We ran r2SCAN-L on Ti4ZrN4 (#87) (-4.5% biaxial strain in the (001) plane) (remark: doubtful: the average over energy may be far from the value at the Fermi level itself, and can even change the other way) and found that its density of states N(E) averaged over approximately EF ± 0.2 eV is 0.444 states/eV per atom. We ran r²SCAN on Cu2ZnGa2Se5 (Cm) and found that its formation enthalpy is -0.61 eV/atom. When NbN (niobium nitride) (#8) (on the lattice of WN) is calculated with MGGAC, the calculated VBM–CBM gap is 0.00 eV. Measurements on unstrained NbN (phase not stated) find a band gap of 0 eV (a metal, no gap). When 2H-tin disulfide (+0.8% uniaxial strain along [11-20]) is calculated with PET-OMAD-S+D3(BJ) (machine-learned potential), the frequency of the lowest Γ-point optical mode (negative values denote imaginary frequencies) is 207.8 cm-1, the directionally averaged lattice thermal conductivity κL at 300 K is 9.859 W/mK, the lattice contribution to the thermal conductivity normal to the c axis at 300 K is 13.40 W/mK, the lattice thermal conductivity κL along c at 300 K is 2.770 W/mK and the average lattice thermal conductivity of the isotopically pure crystal at 300 K is 10.13 W/mK. In the lab, SnS2 (P-3m1) shows a thermal conductivity of 3.45 W/(m K) (nanostructure, 16 nm, in the basal plane, 295 K, microfabricated thermoelectric measurement platform). When NbOsSb (#216) is calculated with MACE-MPA-0 (machine-learned potential), the bulk elastic modulus is 218 GPa. When LuFCl2 (#15) (at 16 GPa) is calculated with DSH, the calculated VBM–CBM gap is 7.69 eV. We ran MS-PBEl on Ba2PdAuP2 (#187) (at 4 GPa) and found that its volume is 23.9 Å³/atom. When ordered Ga0.5Al0.5Sb (#10) is calculated with M06-2X (remark: doubtful), the calculated lowest direct band-gap energy E_dir is 2.465 eV. When Fe3Sn2Pb (P-6m2) is calculated with r2SCAN+rVV10, the formation enthalpy is 0.14 eV/atom. When V2SiO5 (#141) (-4.5% uniaxial strain along [001]) is calculated with MACE-MPA-0 (machine-learned potential), the volume is 11.4 Å³/atom. We ran HSE06 on Hg3S2Se (#71) and found that its density of states N(E) averaged over approximately EF ± 0.2 eV is 0.237 states/eV per atom. When CaY2SbN (P4/mmm) is calculated with PET-MAD-S 1.6 (machine-learned potential), the volume is 22.3 Å³/atom. We ran PBE0 on CuAgV2O6 (#146) (remark: doubtful: it relaxed to a cell whose proportions differ from the given one's by over 8%) and found that its Hill-averaged shear modulus GH is 23.03 GPa, its Young's modulus (Voigt–Reuss–Hill average) is 60.04 GPa, its maximum zone-centre phonon frequency ω_max of the modelled cell is 849.7 cm-1, its energy relative to the composition-weighted average of CuVO3 and AgVO3 in their R-3 forms is 16.21 meV per atom and its Hill-averaged Poisson ratio is 0.304. When zinc blende Si0.5Ge0.5 is calculated with HSEsol, the calculated lowest direct band-gap energy E_dir is 2.526 eV. When In5NP2As2 (#160) (-1.6% biaxial strain in the (0001) plane) is calculated with r2SCAN+SOC, the E(ε) − E(0) is 5.547 meV per atom and the half-trace of the in-plane stress tensor (compression negative) is -2.296 GPa. We ran PET-OMat-S (machine-learned potential) on Mn3Sn2Al (#65) (remark: not the ground state; without LO-TO splitting) and found that its highest optical phonon frequency at Γ is 271 cm-1. We ran TPSSh on Ba2FeH6 (#225) and found that its calculated lowest direct band-gap energy E_dir is 2.707 eV. When ordered In0.8Ga0.2P0.2As0.8 (#44) (-0.8% uniaxial strain along [010]) is calculated with PBEsol (remark: without LO-TO splitting), the highest optical phonon frequency at Γ is 313 cm-1. When A15 iron is calculated with MEAM (force field), the volume is 12.0 Å³/atom. In the lab, Fe (Im-3m) shows a volume of 11.70 Å³/atom (8 K, diffraction). When Ca2AuCu (#123) is calculated with PBEsol, the electrical resistivity at 300 K is 12.1 μΩ-cm. When MgCd2S3 (P3m1) is calculated with LDA, the calculated VBM–CBM gap is 1.19 eV. We ran RPA@r2SCAN on VMoO2 (#166) (remark: doubtful: it includes the strain energy of another functional's geometry) and found that its formation enthalpy is -1.59 eV/atom. We ran AM05 on Rh2AgIn3 (P4/mmm) and found that its density of states N(E) averaged over approximately EF ± 0.2 eV is 0.436 states/eV per atom. When YCo2BSi (#107) is calculated with r²SCAN, the electrical resistivity at 300 K is 15.3 μΩ-cm. We ran r²SCAN on BeHgZn2S4 (#160) (-0.75% uniaxial strain along [1-100]) and found that its average strain perpendicular to the loading direction is 0.221 %. When Cu2Ag (#164) is calculated with r2SCAN+SOC, the volume is 13.5 Å³/atom. When δ-AuSn (-1.2% biaxial strain in the (0001) plane) is calculated with r²SCAN, the lattice parameter a is 4.306 Å, the length of lattice vector c is 5.631 Å, the density is 11.59 g/cm³, the average distance from each atom to its closest neighbor is 2.836 Å, the minimum first-shell coordination distance d_min of Au is 2.816 Å and the longest center-to-vertex distance in the Au coordination polyhedron is 2.857 Å. When unstrained AuSn (NiAs (B8) type, P63/mmc) is measured, a = 4.323, c = 5.523 Å (powder, X-ray diffraction). When unstrained AuSn (δ, NiAs type, P63/mmc) is measured, the density is 11.74 g/cm³. We ran MACE-MPA-0 (machine-learned potential) on Ti3MoW2Ge2Si (Amm2) and found that its polycrystalline transverse sound velocity is 3.119 km s⁻¹ and its θD^el is 415.6 K. We ran PBEsol on PbS (lead sulfide) (#160) (remark: without LO-TO splitting) and found that its highest optical phonon frequency at Γ is 226 cm-1. In the lab, PbS (Fm-3m) shows a highest zone-centre phonon of 65.04 cm⁻¹ (300 K, zone-centre TO phonon). When Hf2VMo2 (#166) (+3.6% uniaxial strain along [11-20]) is calculated with PET-OMAD-S (machine-learned potential) (remark: without LO-TO splitting), the highest optical phonon frequency at Γ is 223 cm-1. We ran PBEsol on NaMgAs (#166) and found that its calculated lowest direct band-gap energy E_dir is 0.989 eV. When CaSnP2O8 (#12) is calculated with RPA@r2SCAN, the formation enthalpy is -2.54 eV/atom.